| Compound | Space group | System | Theory | Remark | Result | experimental value |
|---|---|---|---|---|---|---|
| ordered InSe₀.₅S₀.₅ | P6₃mc, No. 186 | 2D form, 2 layers thick | HSE06@PBE | doubtful | electron affinity 4.60 eV | - |
| ScBiSeTe₂ | - | 2D form | DFT (PBE) | - | ionization potential 5.32 eV | - |
| Sr3P4 | P1 | neutral Sr vacancy (site 2 of 2), 28-atom cell | DFT (r2SCAN) | - | mean outward NN displacement Δr around the defect 0.023 Å; maximum host-atom displacement 0.157 Å | - |
| NiCoSi₂(001) surface | P2₁, No. 4 | 13.3 Å thin film | vdW-DF2 | doubtful: it includes the strain energy of another functional's geometry | specific surface energy 0.61 J m⁻² | - |
| GaBa₃N₃ | - | (0001) surface slab, with a thickness of about 8 Å, orientation given in the ordered crystal's own axes | PW91 | - | ionization potential 2.93 eV | - |
| ZnMg₂O₃(101̄0) surface | P3̄m1, No. 164 | 5.2 Å thin film | hybrid DFT (HSE06) | - | ionization potential 6.62 eV | - |
| TiHf₂C₃(110) surface | I4/mmm, No. 139 | 6.8 Å thin film | DFT (r2SCAN) | - | specific surface energy 1.79 J m⁻² | - |
| antimony | C2/m, No. 12 | substitutional Sn (Sn_Sb), 12.5% Sn doping, -1% biaxial strain in the (101̄0) plane | DFT (PBE) | - | cell parameter a 7.552 Å; lattice constant b 4.335 Å; c 4.534 Å; average distance from the dopant site to its 3 nearest neighbors 2.997 Å; ΔV_atom/V_atom -1.224 % | - |
| Ni₃PdRu₄Si₄ | Pm, No. 6 | neutral Pd-on-Si antisite defect (Pd_Si) (next to 2 Ni, 2 Pd and 5 Ru), relative to the pure elements, supercell of 24 atoms | DFT (PBEsol) | - | formation energy E_f 2.87 eV | - |
| C49 titanium disilicide | - | neutral H interstitial (Hᵢ), Si-rich environment, 30 atoms per supercell | DFT (r2SCAN) | doubtful: it includes the strain energy of another functional's geometry | formation energy E_f 1.26 eV | - |
| silica(110) surface | I4̄, No. 82 | 18.8 Å thin film | optB88-vdW | - | electron affinity 4.41 eV | SiO2 (phase not stated): electron affinity = 0.9 eV |
| ordered Hf₀.₇₅Zr₀.₂₅SnSe₄ | - | 2D form | DFT (PBE) | - | work function Φ 5.82 eV | - |
| ordered CdS₀.₄Se₀.₄Te₀.₂ | Imm2, No. 44 | - | PET-OMAD-S (machine-learned potential) | - | cell volume per atom 27.8 A^3/atom | - |
| LaH3O3 | P63/m | - | DFT (LDA) | - | cell volume per atom 9.4 A^3/atom | - |
| Sn₄Pt(110) surface | Ccce, No. 68 | 11.2 Å thin film | DFT (PBEsol) | - | work function Φ 4.19 eV | Sn4Pt (orthorhombic Sn4Pt, Ccce): work function = 4.7 eV (film, (010) face, photoemission secondary electron cut-off) |
| zinc blende indium nitride(110) surface | - | 14.1 Å thin film | DFT (PBE) | - | ionization potential 5.04 eV | - |